First-principles data

According to r²SCAN+rVV10, LaAgI$_4$ (C2/m) has an average volume per atom of 39.6 A^3/atom.
According to r2SCAN, Pd$_2$InAl (P2$_1$) has an average volume per atom of 16.2 A^3/atom.
At the r2SCAN level, CuSbSe (Pmn2$_1$) shows an average volume per atom of 21.4 A^3/atom.
According to r²SCAN+rVV10, KAuAmSe$_3$ (Cmcm) has an average volume per atom of 26.7 A^3/atom.
According to r2SCAN, CaGaIO6 (P-31c) has an average volume per atom of 12.6 A^3/atom.
According to r²SCAN+U, Co4B2S6O25 (P-1) has an average volume per atom of 11.3 A^3/atom.
According to r2SCAN, FeNi$_{14}$P (P4/mmm) has an average volume per atom of 10.6 A^3/atom.
According to r2SCAN, Hf2ZrAu6 (C2/m) has an average volume per atom of 18.7 A^3/atom.
According to r²SCAN+rVV10, C$_{30}$H$_{22}$F$_{10}$N$_2$O$_4$ (P$\bar{1}$) has an average volume per atom of 9.7 A^3/atom.
According to r2SCAN, L12 trinickel aluminide has an average volume per atom of 11.0 A^3/atom.
At the r²SCAN+rVV10 level, C$_6$H$_{14}$Mn$_2$N$_2$O$_{10}$P$_2$ (P2$_1$/c) shows an average volume per atom of 9.0 A^3/atom. Measurements on it find a volume of 9.28 Å³/atom (293 K, diffraction).
At the r²SCAN+rVV10 level, PuHBr$_2$ (P6$_3$/mmc) shows an average volume per atom of 23.4 A^3/atom.